Calculated properties

r2SCAN+rVV10 gives KCa2YO4 (Cm) a volume of 14.6 Å³ per atom.

DFT (r2SCAN) predicts that SrPdH3 (Pm-3m) (no spin) has a volume of 11.2 Å³ per atom.

DFT (r2SCAN) gives tantalum phosphide (TaP) (P-6m2) a volume of 15.8 Å³ per atom.

r2SCAN+rVV10 predicts that KYbPo2 (P-3m1) has a volume of 37.2 Å³ per atom.

DFT (r2SCAN) predicts that cesium trifluoride (CsF3) (R-3m) has a volume of 19.3 Å³ per atom.

DFT (PBEsol) gives Ca3Au5 (P-62m) a volume of 22.2 Å³ per atom.

DFT (r2SCAN) gives K2(N3)I (P4/mbm) a volume of 23.7 Å³ per atom.

DFT (r2SCAN) gives Nb4NiGe (P4/mcc) a volume of 16.3 Å³ per atom.

DFT (r2SCAN) gives HfAl2 (Fd-3m) a volume of 17.1 Å³ per atom.

r2SCAN+rVV10 gives CsIF2 (R-3m) a volume of 31.2 Å³ per atom.

DFT (r2SCAN) gives YPd2Ga (Pnma) a volume of 18.2 Å³ per atom.

r2SCAN+D4 gives GaSbH2Cl2 (Imm2) a volume of 24.3 Å³ per atom.

r2SCAN+rVV10 gives ordered Sn0.5Ge0.5Se (R-3m) a volume of 24.2 Å³ per atom.

PBE0 gives lithium tetrafluoroaluminate (LiAlF4) (F-43m) a volume of 22.6 Å³ per atom.

r2SCAN+rVV10 gives BeSn2OF4 (P-1) a volume of 14.2 Å³ per atom.

r2SCAN+rVV10 gives Rb2GaBiH2 (Imm2) a volume of 25.9 Å³ per atom.

DFT (r2SCAN) predicts that ScOCl (Pmmn) has a volume of 19.3 Å³ per atom.

DFT (r2SCAN) predicts that CuBe2GaSe4 (I-4) has a volume of 19.3 Å³ per atom.

DFT (PBEsol) predicts that NaIrH3 (Pm-3m) has a volume of 8.8 Å³ per atom.

DFT (PBEsol) predicts that Cr2CN (P-6m2) has a volume of 7.9 Å³ per atom.

r2SCAN+rVV10 gives Ba13Sn8Si6As22 (I-42m) a volume of 29.2 Å³ per atom. In the lab, it shows a volume of 29.01 Å³/atom (296 K, diffraction).

DFT (r2SCAN) predicts that AuZrN2 (P63/mmc) has a volume of 14.8 Å³ per atom.

DFT (r2SCAN) predicts that Li2Nd2Ti3O10 (P21/c) has a volume of 11.3 Å³ per atom.

DFT (r2SCAN) gives MoB (I41/amd) a volume of 10.3 Å³ per atom. As measured, it has a volume of 10.23 Å³/atom (diffraction).

DFT (r2SCAN) gives Sr3Cu2Zn2Sb4 (P-3m1) a volume of 26.6 Å³ per atom.

r2SCAN+rVV10 gives LuNbN2 (P63/mmc) a volume of 11.6 Å³ per atom.

DFT (PBE) gives KBaAg (Cmcm) a volume of 49.2 Å³ per atom.

DFT (r2SCAN) predicts that RbFeCoH6 (P3m1) (non-spin-polarized) has a volume of 14.5 Å³ per atom.

r2SCAN+rVV10 gives CsLi2BAs2 (I4/mmm) a volume of 23.9 Å³ per atom.

DFT (r2SCAN) gives ScTiN2 (R-3m) a volume of 10.3 Å³ per atom.

rev-vdW-DF2 predicts that Hg3ZrF6 (R-3) has a volume of 18.4 Å³ per atom.

DFT (r2SCAN) gives LiReO4 (P-421m) a volume of 10.8 Å³ per atom. In the lab, LiReO4 (P-1) shows a volume of 14.47 Å³/atom (diffraction).